Within GGA-PBEsol, HfWIr2O8 (Pmmm) is found to have a volume of 11 Å³/atom.
Within EAM (force field), L10 NiFe (No. 123) is found to have a volume of 10 Å³/atom. As measured, it has a volume of 11.49 Å³/atom (diffraction).
Within PBE+D3(BJ), Sb2Te3 (Pnma) is found to have a volume of 32 Å³/atom. When Sb2Te3 (R-3m) is measured, the volume is 31.24 Å³/atom (diffraction).
In₂GaAlSeS₅ (No. 1) was studied in PET-OMat-S (machine-learned potential), where its volume equals 21 Å³/atom.
Within GGA-PBEsol, hexagonal germanium oxide is found to have a volume of 14 Å³/atom. Measurements on it find a volume of 13.53 Å³/atom (diffraction).
Within PET-OMat-S (machine-learned potential), chalcopyrite cadmium tin diphosphide (No. 122) is found to have a volume of 26 Å³/atom.
Within MACE-MPA-0 (machine-learned potential), Cr₆Cu₂CN (No. 225) is found to have a volume of 11 Å³/atom.
Within PET-OMat-S+D3(BJ) (machine-learned potential), GaAlNP (No. 156) is found to have a volume of 15 Å³/atom.